crystal; symmetry; system; functional; remark; result; observed
CdZn₂SSe₂; I4̄m2, No. 119; neutral interstitial H atom, 30-atom cell; r²SCAN50; doubtful; theoretical largest eigenvalue gap in the neighborhood of the Fermi level 3.068 eV; -
Li₄Ca₃Si₂N₆; C2/m, No. 12; -; r²SCAN; -; "a-axis lattice constant 5.775 angstrom; length of lattice vector b 9.680 angstrom; lattice constant c 5.958 angstrom"; a = 5.787 Å (single crystal, 295 K, single-crystal X-ray diffraction, on the paper's own axes)
PtNi5Al6; Pmmm; neutral Ni vacancy (site 1 of 3), 24-atom cell; r²SCAN; -; "average displacement of first-nearest-neighbor atoms away from the defect site -0.014 angstrom; maximum host-atom displacement 0.081 angstrom"; -
Ni7Al; Fm-3m; Zn substituting for Al, 1 in 4; GGA-PBEsol; -; substitution energy E_sub 1.10 eV; -
Hf5In2; C2/m; (100) surface, 6.3 Å film; MACE-MPA-0 (machine-learned potential); -; surface formation energy 1.53 J m-2; -
Ir₄Bi₃AsS₄; R3, No. 146; -; GGA-PBEsol; -; CBM effective mass 0.50 m₀; -
Li₂SrSnSe₄ (100); I4̄2m, No. 121; 3.5 Å film; GGA-PBEsol; -; CBM depth below vacuum 3.98 eV; -
Cs₂PbSnGeTe₄; Cm, No. 8; -; r²SCAN-L; doubtful: it includes the strain energy of another functional's geometry; formation energy per atom -0.66 eV/atom; -